Simulation summary

orthorhombic ScPb₂NbO₆ (space group Pmm2, no. 25), uniaxial [010] strain of -0.8% | HSE03 | computed direct band gap 3.270 eV; vs lab value: unstrained ScPb2NbO6 (alloy, Pm-3m): band gap = 3.2 eV (optical absorption edge)
monoclinic Si₅GeN₈ (space group Pm, no. 6) | HSE06@PBE | computed direct band gap 5.622 eV
rhombohedral Cd₆HgTe₇ (space group R3m, no. 160), uniaxial [0001] strain of -3% | DFT (PBE) | computed direct band gap 0.230 eV
YScGa2N4 (space group Cm) | HSEsol | computed direct band gap 2.343 eV
Al3PAs2 (space group P3m1) | revPBE+D3(BJ) | computed direct band gap 2.404 eV
orthorhombic CuBiCl₄ (space group Cmmm, no. 65) | hybrid DFT (HSE06) | computed direct band gap 2.188 eV
tetragonal KInF₄ (space group I4̄m2, no. 119), at the lattice parameters of KGaF₄ | DFT (PBE) | computed direct band gap 4.026 eV
tetragonal HfZrO₄ (space group P4̄m2, no. 115) | HSEsol | computed direct band gap 5.923 eV
In3AlO6 (space group R3), -1.6% biaxial strain in the (0001) plane | HSE06@PBE | computed direct band gap 3.274 eV
monoclinic B₂Nb₂SO₇ (space group Cm, no. 8), ε_biax = -1% in the (010) plane | DFT (PBEsol) | computed direct band gap 1.178 eV
tetragonal Au₂MgSiS₄ (space group I4̄2m, no. 121), at a pressure of 4 GPa | DFT (PBEsol) | computed direct band gap 0.643 eV
In₂Ga₂SSe₃, 2D slab | HSE06@PBE | computed direct band gap 2.676 eV
Sc2Ge2O5 (space group P-3m1) | PBEsol0 | computed direct band gap 2.426 eV
tetragonal HgBr (space group I4/mmm, no. 139) | GLLB-SC | computed direct band gap 3.531 eV
monoclinic In₂Hf₂O₇ (space group C2/m, no. 12) | DFT (r2SCAN) | computed direct band gap 3.242 eV
rhombohedral Li₂TaNbO₆ (space group R3̄, no. 148) | DFT (r2SCAN) | computed direct band gap 3.293 eV
cubic LiCuS (space group F4̄3m, no. 216) | GW (G₀W₀@PBE) | computed direct band gap 1.478 eV
ZrS3 (space group P21/m) | hybrid DFT (HSE06) | computed direct band gap 2.045 eV; vs lab value: smallest direct gap = 2.57 eV (ZrSe3 type, single crystal, E perpendicular to b, optical absorption)
CaMg2Sb2 (space group P-3m1), on the lattice of CaMg2Bi2 | DFT (PBEsol) | computed direct band gap 1.215 eV
ferroelectric LiNbO3 (space group R3c), -1.5% biaxial strain in the (10-10) plane, other dimensions held | HSE06@PBE | computed direct band gap 5.524 eV; vs lab value: unstrained LiNbO3 (R3c): smallest direct gap = 3.9 eV (single crystal, 298 K, direct transition)
trigonal MgZnSe₂ (space group P3m1, no. 156), uniaxial [0001] strain of +0.75% | HSE06@PBE | computed direct band gap 2.636 eV
hexagonal RbLiO (space group P6₃/mmc, no. 194) | SCAN | computed direct band gap 2.996 eV
antiperovskite Sr₃SnO (space group Pm3̄m, no. 221) | PBE0 | computed direct band gap 0.343 eV
monoclinic Sc₂TaNbO₈ (space group P2, no. 3) | hybrid DFT (HSE06) | computed direct band gap 5.241 eV